Computed values

Formula; Symmetry; Case; Functional; Remark; Result; measured
KLiNb2O6; R3m; -; r2SCAN+D3(BJ)-ATM; -; conduction-band effective mass 0.86 mₑ; -
Ag2GaInS4; I-4; -; LDA; -; formation energy from the elements -0.54 eV per atom; -
TiNi2; Cmcm; -; vdW-DF3-opt2; doubtful: the average over energy may be far from the value at the Fermi level itself, and can even change the other way; N(E) within ~0.2 eV of E_F 0.890 states/eV per atom; -
ordered In0.5Ga0.5N; R3m; +2% biaxial strain parallel to (0001), zero out-of-plane strain; r2SCAN0; -; theoretical E_g (direct) 2.017 eV; In0.5Ga0.5N (alloy, wurtzite, P63mc): band gap = 1.75 eV (film, 295 K, optical absorption)